With DFT-r2SCAN, we obtain for Cs2SnI6 double perovskite a V/N of 46.1 Å3/atom. Experimentally, it has a volume of 43.67 Å³/atom (293 K, diffraction).
Calculations on Zr5C2N3 (space group R-3m) ((0001) in-plane biaxial strain of -2.4%) with SevenNet-l3i5 (machine-learned potential) yield a V/N of 12.3 Å3/atom.
Calculations on BiVO4 (space group P-4m2) (under 10 GPa pressure) with WC (remark: doubtful: it relaxed to a cell whose proportions differ from the given one's by over 8%) yield a V/N of 10.7 Å3/atom. When BiVO4 (Pbcn) at ambient pressure is measured, the volume is 13.51 Å³/atom (diffraction).
Calculations on NbCoCu (space group Imma) ((001) in-plane biaxial strain of -1.6%) with DFT-PBEsol yield a V/N of 12.6 Å3/atom.